Within DFT (PBEsol), Mg₃PAs in Cmme (-2.4% uniaxial strain parallel to [001]) is found to have a length of lattice vector a of 8.512 angstrom, a cell length b of 8.761 angstrom, a unit-cell edge length c of 5.924 angstrom, a ρ_calc of 2.689 g/cm3, an average nearest-neighbour interatomic distance of 2.595 angstrom and a smallest first-neighbour distance of magnesium of 2.575 angstrom.

Mo4GaSe8 in F-43m (-1.6% biaxial strain in the (001) plane) was studied in DFT (PBEsol), where its ρ_calc equals 7.077 g/cm3, its average nearest-neighbour interatomic distance equals 2.432 angstrom, its smallest first-neighbour distance of selenium equals 2.404 angstrom, its distance from Se to its farthest first-shell neighbor equals 2.709 angstrom and its strain component in the direction normal to (001) equals 1.385 %.

Within DFT-LDA, Al₄YBN₆ in P3m1 is found to have a CBM effective mass of 1.59 m₀.

Within rev-vdW-DF2, Ge₂SbGaTe₅ in P3m1 ((0001) biaxial strain, ε = +1.6%) is found to have a strain energy of 2.729 meV atom⁻¹ and a mean in-plane stress σ∥ (positive = tensile) of 0.986 GPa.

BiPtBa in P6̄m2 (under 2 GPa pressure) was studied in DFT (PBEsol) (remark: doubtful), where its unit-cell edge length c equals 4.579 angstrom.

L10 FeNi was studied in r2SCAN meta-GGA, where its aggregate compressional wave velocity VP equals 6.002 km/s, its vt (polycrystal) equals 3.115 km/s and its ΘD (elastic) equals 464.7 K. Experiment gives FeNi (alloy, Fm-3m) a Debye temperature of 419 K (from elastic constants, from low-temperature single-crystal elastic constants).

Within DFT-LDA, Sn₅C₄Ge in R3m (under 10 GPa pressure) is found to have a volume per atom of 15.9 Å³/atom.

PbCdO₂ in P2₁/m was studied in SevenNet-l3i5 (machine-learned potential) (remark: doubtful: it includes the strain energy of another functional's geometry), where its E_f equals -0.92 eV/atom.